Calculated properties

Calculations on zirconium germanate (Cmmm) with r2SCAN meta-GGA yield a formation energy of -2.7 eV/atom. Calculations on a phosphorus oxynitride(120) slab (P41) with r2SCAN meta-GGA yield a surface energy of 1.4 J/m2. Calculations on rubidium germanide (P-43n) with r2SCAN+rVV10 yield a volume of 35 Å³/atom. Measurements on RbGe (P-43n) find a volume of 35.92 Å³/atom (296 K, diffraction). Calculations on B10C2Mg5Na (Amm2) with r2SCAN meta-GGA yield a theoretical band gap of 0.0 eV. Calculations on the (110) surface of BaCu4Te2 (Cmmm) with DFT (PBEsol) yield a surface energy of 0.4 J/m2. With AMSET (on r2SCAN's bands), we obtain for orthorhombic LaInO3 (Pnma) (wavelength: 193, thickness: 2000, diameter: 50, bias: 3, gap: HSE06, bands: semilocal) a mobility of electrons in the photodiode of 50.1 cm²/(V s) and a mobility of holes in the photodiode of 10.9 cm²/(V s). Calculations on Ag2Pd5Sm (I4/mmm) with r2SCAN meta-GGA (remark: 4f moments left out) yield a net magnetic moment of 0.0 μB/atom. With DFT (PBEsol), we obtain for HSSc (P-6m2) (carriers: holes, per-atom: 0.1) a superconducting temperature with 0.1 holes per atom of 13.5 K, a superconducting temperature by anisotropic theory with 0.1 holes per atom of 14.1 K, an electron-phonon coupling λ with 0.1 holes per atom of 0.72 and a logarithmic mean energy of the phonons that couple with 0.1 holes per atom of 33.2 meV. With r2SCAN meta-GGA, we obtain for orthorhombic zinc metasilicate pyroxene a static dielectric constant of 8. With r2SCAN meta-GGA, we obtain for an O4Rb4Sn(001) slab (P21/c) a surface energy of 0.3 J/m2. With r2SCAN meta-GGA, we obtain for La3NaO4 (Pm-3m) a contrast of the reflectance between polarisations at 633 nm of 0 points, a mean ε2 of the transitions between bands from 800 to 2500 nm of 1.1, a mean absorption of a small sphere in water from 700 to 1350 nm of 26.6 μm² per μm³ and a mean absorption of a small sphere in water from 400 to 700 nm of 32.0 μm² per μm³. With strained cells' stresses (r2SCAN), we obtain for HgCd2ZnSb4 (Pc) a longitudinal modulus, as AMSET was given it of 75 GPa. Calculations on Y3AgCuAuTe6 (P3m1) with AMSET without the carriers' screening of phonons (r2SCAN's bands fitted to HSE06's, with spin-orbit coupling) yield a mobility of holes at 900 K by AMSET of 19 cm²/(V s), a peak power factor with holes at 900 K by AMSET of 8.1 μW/(cm K²), a Seebeck coefficient with 10¹⁹ holes per cm³ at 900 K by AMSET of 299 μV/K, a peak figure of merit with holes at 900 K for an assumed lattice of 0.36, a mobility of holes at 900 K by AMSET along the second-best axis of 26 cm²/(V s) and a rate at which polar phonons scatter holes in the pure crystal at 900 K of 181.0 per ps. With r2SCAN meta-GGA, we obtain for tetratitanium heptoxide (C2/m) a formation energy of -3.3 eV/atom. Experiment gives Ti4O7 (P-1) a formation enthalpy of -3404.5 kJ/mol (single crystal, 298.15 K, 3rd law equilibria). With Boltzmann equation in PET-MAD, on a structure that the potential relaxed and DFT didn't, we obtain for La2O9Se3 (P-1) (temperature: 300) a share of the lattice thermal conductivity that is tunnelling between modes at 300 K by the Boltzmann equation in a learned potential of 26.04 %, a share of the heat-carrying phonons' scattering that is by four-phonon collisions at 300 K by the Boltzmann equation in a learned potential of 7.7 %, a free path beyond which half of the heat is carried at 300 K by the Boltzmann equation in a learned potential of 14.8 nm, a lattice thermal conductivity along a at 300 K by the Boltzmann equation in a learned potential of 1.23 W/(m K), a lattice thermal conductivity along b at 300 K by the Boltzmann equation in a learned potential of 1.37 W/(m K) and a lattice thermal conductivity along c at 300 K by the Boltzmann equation in a learned potential of 1.35 W/(m K). Calculations on O5RuSr3 (P4/mbm) with r2SCAN meta-GGA yield a bulk modulus of 126 GPa.